Q: What does PET-MAD-S 1.6 (machine-learned potential) give for L1₁-ordered PtCu (+3% (0001) biaxial strain) (remark: without LO-TO splitting)?
A: The top optical phonon is 250 cm-1.

When ZnS (P63mc) at ambient pressure is measured, the electron mass is 0.28 m_e (experimental value quoted from Madelung's 1992 compilation).
Task: estimate the PBEsol result for 2H-ZnS (under 2.5 GPa pressure).
Answer: mean electron mass 0.18 m_e

Q: What does LDA give for ScInN2 (R3m) (-0.8% (0001) biaxial strain)?
A: The theoretical smallest direct gap is 1.474 eV.

Q: What does WC give for Ruddlesden-Popper Ba2SnO4 (I4/mmm)?
A: The mean electron mass is 0.38 m_e.

Q: What does PBEsol give for hexagonal Na3Sb (P63/mmc) (-1% biaxial strain in the (0001) plane) (remark: without LO-TO splitting)?
A: The top optical phonon is 205 cm-1.

In the lab, CuZn (Pm-3m) shows a = 2.945 Å (CsCl type) and a density of 8.32 g/cm³ (zhanghengite, calculated from X-ray cell).
Q: What does PBEsol give for β-brass (CuZn)?
A: The lattice constant a is 2.908 Å, the density is 8.701 g/cm³, the mean distance to the nearest neighbour is 2.519 Å, the shortest distance from Cu to its first shell of neighbours is 2.519 Å and the longest distance from Cu to its first shell of neighbours is 2.519 Å.

As measured, unstrained Ca (Fm-3m) has a volume of 43.34 Å³/atom (diffraction).
Task: estimate the MEAM (force field) result for fcc Ca (Fm-3m) (+1% biaxial strain in the (111) plane).
Answer: volume 44.0 Å³/atom

As measured, unstrained BaSe (Fm-3m) has a volume of 35.94 Å³/atom (diffraction).
Q: What does PBEsol give for rock-salt BaSe (Fm-3m) (-1.5% biaxial strain in the (001) plane)?
A: The volume is 34.3 Å³/atom.

Q: What does PBEsol give for CsBiSe2 (R-3m) (remark: doubtful)?
A: The hole mass (harmonic mean over directions) is 0.598 m_e.

Q: What does PBE give for NaAgBr2 (P4/mmm)?
A: The mean electron mass is 0.23 m_e.

Task: estimate the PBEsol result for Pd2GeSi (P4/mmm).
Answer: density 8.824 g/cm³, mean distance to the nearest neighbour 2.612 Å, lattice constant a 2.973 Å and mean distance from the Pd site to its 14 nearest neighbours 2.864 Å

Q: What does LDA (VWN) give for VWSi4 (Cmmm) (cell parameters taken from TaWSi4)?
A: The theoretical band gap is 0.00 eV.